Computed values

Formula  Symmetry  System  measured  Functional  Result
h-boron nitride  No. 194  -4.5% equibiaxial strain in (0001)  unstrained BN (hexagonal, P63/mmc): band gap 6.4 eV (approximate)  PBE+rVV10L  computed E_gap 4.1 eV
KS  P63/mmc  -  -  BLYP  CBM effective mass 0.61 mₑ
epsilon-Fe2N-type tungsten semicarbide  -  ε_biax = -2.25% in the (0001) plane, all other strains zero  -  optB86b-vdW  mean density of states in a window of roughly ±0.2 eV centred on EF 0.569 states/eV per atom; energy relative to the unstrained structure 33.42 meV atom⁻¹; average in-plane stress (σxx + σyy)/2 (tensile > 0) -19.74 GPa
TiSi₂C₃  No. 156  +3% uniaxial deformation along [0001]  -  PBE  harmonic mean of the directional hole effective masses 0.744 mₑ; energy relative to the unstrained structure 11.33 meV atom⁻¹; stress along the uniaxial loading direction (positive for tension) 10.69 GPa
ZnCd₃S₄  No. 215  +1% equibiaxial strain in (001)  -  PET-OMat-S (machine-learned potential)  lowest optical phonon frequency at Γ (imaginary shown as negative) 56.83 cm-1
In3Ga2AlSb6  C222  -  -  PET-OMAD-S (machine-learned potential)  mean atomic volume 32 Å³/atom
Cu  Fm-3m  -  density 8.94 g/cm³ (ccp, 293 K), a = 3.61 Å (cubic)  PBEsol  ρ_calc 9.318 g/cc; average nearest-neighbour interatomic distance 2.521 Å; unit-cell parameter a 3.565 Å; ⟨dNN⟩ (Cu site, 12-fold coordination) 2.521 Å
Bi₂S₃ (bismuth trisulfide)  No. 166  +0.75% equibiaxial strain in (0001)  unstrained Bi2S3 (orthorhombic, Pnma): band gap 1.3 eV  optB88-vdW  computed E_gap 0.5 eV